Simulation summary

Crystal & Symmetry & System & Method & Mean atomic volume [Å³ per atom] & measured \\
\hline
C$_8$H$_6$N$_2$S$_6$ & P2$_1$/c, no. 14 & at 1 GPa & PET-OMat-S+D3(BJ) (machine-learned potential) & 12.2 & C8H6N2S6 (P21/c) at ambient pressure: volume 13.60 Å³/atom (150 K, diffraction) \\
Al5 As4 Bi3 In2 & R3m, no. 160 & - & r2SCAN & 28.2 & - \\
MgFePd$_6$ intermetallic & I4mm, no. 107 & - & PBEsol & 14.4 & - \\
CS2 & Pbcn & - & LDA & 22.4 & - \\
wurtzite GaP & P6$_3$mc, no. 186 & - & LDA & 20.1 & GaP (F-43m): volume 20.24 Å³/atom (diffraction) \\
CrMoAs$_2$ (chromium molybdenum arsenide) & Pmc2$_1$, no. 26 & at 8 GPa & r2SCAN & 14.5 & - \\
MgBeZn$_4$S$_6$ (magnesium beryllium zinc sulfide) & Cm, no. 8 & -1% strain applied along the [100] axis & PBEsol & 18.7 & - \\
Na$_3$AlF$_6$ (sodium aluminum fluoride) & I4/mmm, no. 139 & at 20 GPa & r2SCAN & 11.1 & Na3AlF6 (P21/c) at ambient pressure: volume 11.79 Å³/atom (295 K, diffraction) \\